DFT results

1. CoNiCuAl2 (P3m1): AM05 volume 12.9 Å³ per atom
2. Cu5In (C2/m), +1.5% biaxial strain in the (001) plane: HSE06 electronic density of states near the Fermi level (within about 0.2 eV) 0.244 states/eV per atom, total energy per atom referenced to zero strain 3.586 meV/atom, mean in-plane stress (negative in compression) 2.753 GPa
3. Zn4STe3 (Pmm2): HSE06 theoretical E_gap 1.90 eV
4. Hf2Si (I4/mcm), +2.4% biaxial strain in the (001) plane: PET-OMAD-S (machine-learned potential) total energy per atom referenced to zero strain 15.31 meV/atom, mean in-plane stress (negative in compression) 5.500 GPa
5. wolframite InTaO4 (P2/c): r²SCAN volume 12.1 Å³ per atom [experimental value: volume = 11.98 Å³/atom (diffraction)]
6. tetragonal Al2Te3 (No. 109): MS-B86bl formation energy from the elements -0.48 eV per atom [experimental value: Al2Te3 (phase not stated): formation enthalpy = -78 kcal/mol (298 K, combustion microbomb calorimetry)]
7. ZnAlNO (Pca21): PBEsol+D3 m_e* 0.28 m0
8. tetragonal SnZr (No. 123): BEEF-vdW electronic density of states near the Fermi level (within about 0.2 eV) 0.537 states/eV per atom, direction-averaged ω_p 5.053 eV, intraband plasma frequency ω_p (E ∥ ab) 5.435 eV, Drude plasma energy ħω_p along the c axis 4.186 eV, directionally averaged resistivity–mean free path product 13.41 10⁻¹⁶ Ω m², ρλ figure of merit for basal-plane transport 11.88 10⁻¹⁶ Ω m²
9. tetragonal NbZrSe4 (No. 119), [001] axis strained by -1.5%, remaining dimensions unchanged: r²SCAN electronic density of states near the Fermi level (within about 0.2 eV) 0.458 states/eV per atom, direction-averaged ω_p 2.632 eV, intraband plasma frequency ω_p (E ∥ ab) 2.965 eV, directionally averaged resistivity–mean free path product 27.89 10⁻¹⁶ Ω m², ρλ figure of merit for basal-plane transport 22.32 10⁻¹⁶ Ω m², ρλ product along [001] 55.68 10⁻¹⁶ Ω m²
10. tetragonal AlNi6Zr (No. 123), at 8 GPa: r²SCAN lowest q = 0 optical phonon frequency ν_opt (minus sign if imaginary) 151.8 cm-1
11. orthorhombic Zn2CdSeTe2 (No. 44): r²SCAN frequency of the highest optical mode at Γ in the computed cell 196.8 cm-1
12. Mg6ZnO7 (I4/mmm), +1.6% biaxial strain in the (110) plane: r²SCAN theoretical E_gap 3.42 eV